Calculated properties

- MoVSe2Te2 (P3m1): LDA+SOC near-Fermi-level density of states (DOS, window half-width ≈ 0.2 eV) 0.335 states/eV per atom, maximum local spin moment 0.731 Bohr magnetons, maximum magnitude of the site-projected orbital moment 0.001 Bohr magnetons
- YBO2S (Cmc2_1, No. 36): AM05 (remark: doubtful) m_h* (harmonic average over directions) 1.066 m₀
- Cs2SnP2 (Ibam, No. 72): MACE-MPA-0+D3(BJ) (machine-learned potential) volume 36.1 Å³/atom
- tetragonal zircon BiVO4, +1.6% [100] uniaxial strain, lateral dimensions fixed: MACE-MPA-0 (machine-learned potential) (remark: without LO-TO splitting) highest phonon wavenumber at q = 0 (without LO–TO splitting) 853 cm-1 [experiment: unstrained BiVO4 (I41/amd): highest zone-centre phonon 858 cm⁻¹ (Raman)]
- CrAlCl6 (R-3, No. 148): r²SCAN (remark: doubtful) m_h* (harmonic average over directions) 3.860 m₀
- TaNb2Au6 (R-3m, No. 166): BEEF-vdW formation energy from the elements -0.02 eV per atom
- SrCdAsI (R-3m, No. 166), under biaxial strain of +2% in the (0001) plane, other dimensions fixed: r²SCAN+D3(BJ) lowest optical phonon frequency at Γ (imaginary shown as negative) 27.77 cm-1
- HfMnRuRh (F-43m, No. 216): DFT-LDA volume 14.5 Å³/atom
- ordered Hg0.5Zn0.5Se (Pmc2_1, No. 26), at the lattice parameters of HgCdSe2: B3PW91 computed electronic band gap 0.88 eV
- A-type Y2O3 (P-3m1, No. 164), under +3.6% shear between [0001] and [11-20]: GGA-PBEsol (remark: without LO-TO splitting) highest phonon wavenumber at q = 0 (without LO–TO splitting) 511 cm-1 [experiment: unstrained Y2O3 (Ia-3): highest zone-centre phonon 592 cm⁻¹ (powder, Raman)]
- HfNi6Sn (P4/mmm, No. 123): GGA-PBEsol formation energy from the elements -0.38 eV per atom
- La2Mn2O3Se2 (I4/mmm, No. 139): r²SCAN (remark: without LO-TO splitting) highest phonon wavenumber at q = 0 (without LO–TO splitting) 456 cm-1